Simulation summary

Task: estimate the PBEsol result for Li4SrSe2I2 in P4/mmm, No. 123.
Answer: atomic volume 27.4 Å3/atom

Task: estimate the EAM (force field) result for TaMoCo3Ni3 in Pm, No. 6.
Answer: atomic volume 12.1 Å3/atom

Task: estimate the LDA result for SrCuO2 in Cmcm.
Answer: atomic volume 13.6 Å3/atom

Q: What does PBEsol give for Mn3WP2As2 in Pm (+1.2% biaxial strain in the (001) plane)?
A: The atomic volume is 13.6 Å3/atom.

As measured, MoSi2 (I4/mmm) has a volume of 13.42 Å³/atom (diffraction).
Task: estimate the MACE-MPA-0 (machine-learned potential) result for α-MoSi2 in I4/mmm, No. 139.
Answer: atomic volume 13.6 Å3/atom

Q: What does PBEsol give for CuIn2Te4 in I-4, No. 82 (+1% biaxial strain in the (100) plane)?
A: The atomic volume is 31.0 Å3/atom.

Q: What does PBEsol give for MgCd2SeTe2 in Cm, No. 8?
A: The atomic volume is 31.7 Å3/atom.

Task: estimate the PBEsol result for MgZn3O4 in Pm, No. 6 (+1.5% biaxial strain in the (010) plane).
Answer: atomic volume 12.0 Å3/atom